Calculated properties

HSE06 run on Y₂Pb₂O₇ (No. 227) finished: theoretical bandgap energy = 2.3 eV
r2SCAN run on Ba3MgO (Pm-3m) finished: theoretical bandgap energy = 0.0 eV
r2SCAN run on α'-strontium orthosilicate finished: theoretical bandgap energy = 5.3 eV
r²SCANh run on Al₄GeS₇ (No. 31) finished: theoretical bandgap energy = 3.6 eV
DD-r²SCANH run on Cu₃Nd₃Sb₄ (No. 220) (remark: 4f levels left out) finished: theoretical bandgap energy = 0.5 eV
r²SCAN+rVV10 run on La3As2Se (Immm) finished: theoretical bandgap energy = 0.0 eV
HSE06 run on AlSO₄F (No. 2) finished: theoretical bandgap energy = 8.7 eV
HSE06 run on Bi₂PbO₅ (No. 62) finished: theoretical bandgap energy = 2.0 eV
HSE06 run on Cu₂Tb₇Te₂ (No. 44) (remark: 4f levels left out) finished: theoretical bandgap energy = 0.0 eV
r²SCAN+U run on Ni₄LiO₈ (No. 12) finished: theoretical bandgap energy = 0.3 eV
HSE06 run on Li2Tl2GeTe4 (Fmm2) finished: theoretical bandgap energy = 1.0 eV
HSE06 run on SnCdAg₂Te₄ (No. 121) finished: theoretical bandgap energy = 0.6 eV
HSE06 run on PdFe₂MgO₆ (No. 146) finished: theoretical bandgap energy = 2.8 eV
HSE06 run on LiSiBO₄ (No. 82) finished: theoretical bandgap energy = 8.6 eV
HSE06 run on Ge₂Te₃ (No. 148) finished: theoretical bandgap energy = 1.9 eV
HSE06 run on KScGe2O6 (C2/c) finished: theoretical bandgap energy = 5.6 eV
DD-r²SCANH with spin-orbit coupling run on Sr₂SiS₄ (No. 11) finished: theoretical bandgap energy = 4.8 eV; vs observed: optical gap 4.35 eV (roughly, the onset of absorption, at an unstated temperature, by diffuse reflectance, on a powder)
HSE06 run on tin sesquioxide (No. 148) finished: theoretical bandgap energy = 3.2 eV
HSE06 run on Re₄As₆Se₃ (No. 160) finished: theoretical bandgap energy = 0.0 eV
r2SCAN run on ZnNa₂Ge₃ (No. 8) finished: theoretical bandgap energy = 0.0 eV
r²SCAN+rVV10 run on sodium octahydrotriborate (No. 59) finished: theoretical bandgap energy = 5.2 eV
HSE06 run on Ru₂BaO₆ (No. 162) finished: theoretical bandgap energy = 2.2 eV
optB86b-vdW run on Al₂CS (No. 122) finished: theoretical bandgap energy = 1.7 eV
r²SCAN+rVV10 run on Sn₃Ca₂O₈ (No. 12), nonmagnetic calculation finished: theoretical bandgap energy = 3.3 eV